DFT results

| compound | symmetry | case | method | remark | result | experimental value |
|---|---|---|---|---|---|---|
| Ge3Si3N8 | C2 | -2.4% uniaxial strain along [001] | PET-OMat-S+D3(BJ) (machine-learned potential) | - | atomic volume 10.4 Å³/atom | - |
| RhSi | P21/c | - | DFT-PBEsol | - | D(E) averaged from about 0.2 eV below to about 0.2 eV above EF 0.097 states/eV per atom | - |
| K3MoI6 | Fm-3m | - | DFT-PBEsol | doubtful | conduction-band effective mass 1.23 m0 | - |
| monoclinic AlNbO₄ | - | -4.5% biaxial strain parallel to (001), zero out-of-plane strain | SevenNet-l3i5 (machine-learned potential) | - | energy relative to the unstrained structure 69.67 meV atom⁻¹; avg. in-plane stress (+ = tension) -22.41 GPa | - |
| rhombohedral Al₃InO₈Zn₂ | R-3m | - | DFT-PBE | doubtful: it includes the strain energy of another functional's geometry | formation energy from the elements -2.40 eV per atom | - |
| trigonal Al₄S₂SeTe | P3m1 | P = 6 GPa | PBEsol+D3(BJ)+SOC | - | atomic volume 20.6 Å³/atom | - |
| rhombohedral Hg₆PbS₇ | R3m | - | DFT (LDA) | - | formation energy from the elements -0.44 eV per atom | - |
| monoclinic InN₈Sc₃Y₄ | P2/m | +2% [001] uniaxial strain | PET-MAD-S 1.6 (machine-learned potential) | - | atomic volume 13.3 Å³/atom | - |
| tetragonal AuFePd₆ | P4/mmm | +1% (110) biaxial strain | MACE-MPA-0 (machine-learned potential) | - | energy relative to the unstrained structure 2.571 meV atom⁻¹; avg. in-plane stress (+ = tension) 2.647 GPa | - |
| spinel In₂O₄Zn | Fd-3m | - | DFT-PBE | - | conduction-band effective mass 0.17 m0 | - |
| orthorhombic NbO₄Sc | Cmmm | - | MACE-MPA-0 (machine-learned potential) | - | K0 173 GPa | - |
| trigonal BInSb₂ | P3m1 | - | PET-OMAD-S (machine-learned potential) | - | atomic volume 25.0 Å³/atom | - |
| orthorhombic AgIrMo₄Pt₂ | Pmm2 | - | DFT-PBE | - | atomic volume 15.5 Å³/atom | - |
| orthorhombic CdLi₂O₄Si | C222₁ | +1% [001] uniaxial strain | HSE06@PBE | - | computed energy band gap 4.42 eV | - |
| wurtzite InN | - | +1.2% (0001) biaxial strain | PET-OMat-S (machine-learned potential) | - | atomic volume 16.3 Å³/atom | unstrained InN (P63mc): volume = 15.39 Å³/atom (diffraction) |
| Cu2NiSn | Amm2 | +2.4% uniaxial strain along [010] | DFT-PBEsol | - | computed energy band gap 0.00 eV | - |
| PtCu | Pm-3m | - | DFT-r2SCAN | - | D(E) averaged from about 0.2 eV below to about 0.2 eV above EF 0.966 states/eV per atom; ⟨vF⟩ 3.314 10⁵ m/s; total energy with respect to the P3m1 structure -1.11 meV atom⁻¹ | - |
| rhombohedral HgSeTeZn | R3m | - | MACE-MPA-0 (machine-learned potential) | - | K0 41 GPa | - |
| monoclinic AlGa₅N₆ | Cm | -1.2% [010] uniaxial strain | SevenNet-l3i5 (machine-learned potential) | - | atomic volume 11.5 Å³/atom | - |
| monoclinic NiPt₇ | P2/m | -1% (001) biaxial strain | DFT-PBEsol | - | unit cell dimension a 4.691 Å; length of lattice vector b 2.717 Å; lattice parameter c 9.178 Å; calculated density 20.53 g cm⁻³; average nearest-neighbor distance ⟨dNN⟩ 2.684 Å; minimum first-shell distance around Ni 2.662 Å | - |
| cubic Al₄As₃Sb | P-43m | +1.5% biaxial strain parallel to (001), zero out-of-plane strain | HSE06@PBE | - | computed min. direct gap 1.286 eV | - |
| In2TaNb3Ge4Sb2 | I4mm | - | DFT-PBEsol | - | formation energy from the elements -0.20 eV per atom | - |
| rhombohedral CSTa₂ | R-3m | -3.6% biaxial strain parallel to (10-10), zero out-of-plane strain | DFT-PBEsol | - | lowest zone-center optical phonon frequency (negative if imaginary) 167.3 cm⁻¹ | - |
| tetragonal N₁₁Na₃V₆ | P4bm | +3.6% biaxial strain parallel to (100), zero out-of-plane strain | r2SCAN+D3(BJ) | - | conduction-band effective mass 1.56 m0 | - |